First-principles data

| Compound | experiment | Method | Volume [Å³ per atom] |
|---|---|---|---|
| C15 YPt₂ | volume = 18.22 Å³/atom (diffraction) | WC | 18.4 |